Calculated properties

| formula | symmetry | system | theory | volume [Å³/atom] | measured |
|---|---|---|---|---|---|
| YNbO4 | P2/c | +2.4% uniaxial strain along [100] | DFT-PBEsol | 12.1 | unstrained YNbO4 (C2/c): volume 12.36 Å³/atom (diffraction) |